DFT results

LaYAuCuO4 [P-6m2]
functional: PBEsol
length of lattice vector a: 3.688 Å
c: 23.09 Å

In3P2As [P3m1]
functional: PBE
length of lattice vector a: 4.267 Å
c: 10.46 Å
crystal density: 4.846 g/cm^3
average nearest-neighbor distance ⟨dNN⟩: 2.595 Å
avg. distance from P to its 4 NNs: 2.596 Å

HfZrO4 [Pc]
functional: PBEsol
length of lattice vector a: 5.035 Å
b-axis length: 5.239 Å
c: 5.056 Å
crystal density: 8.310 g/cm^3
average nearest-neighbor distance ⟨dNN⟩: 2.064 Å
angle between the a and c axes of the conventional cell: 90.27 deg

GaAs [P3m1]
functional: PBE
length of lattice vector a: 4.066 Å
c: 6.698 Å

InBr [Cmcm]
functional: rev-vdW-DF2
length of lattice vector a: 4.508 Å
b-axis length: 12.34 Å
c: 4.630 Å
crystal density: 5.023 g/cm^3
average nearest-neighbor distance ⟨dNN⟩: 3.034 Å
avg. interlayer spacing: 6.169 Å
observed: a = 4.46, b = 12.39, c = 4.73 Å (diffraction, on the paper's own axes), density = 4.96 g/cm³ (orthorhombic, 298 K)

WMoO6 [P4/n]
functional: PBE
length of lattice vector a: 5.278 Å
c: 8.156 Å

Sc3AlN4 [Pmmm], under +0.75% of biaxial strain in the (100) plane ({110} on the underlying cubic axes)
functional: PBEsol
length of lattice vector a: 3.078 Å
b-axis length: 4.450 Å
c: 6.210 Å

Zr4CN3 [R-3m], S_N center (site 1 of 2), 8.33% S
functional: PBE
length of lattice vector a: 3.304 Å
c: 32.44 Å
average distance from the dopant site to its 6 nearest neighbors: 2.509 Å
ΔV_atom/V_atom: 2.909 %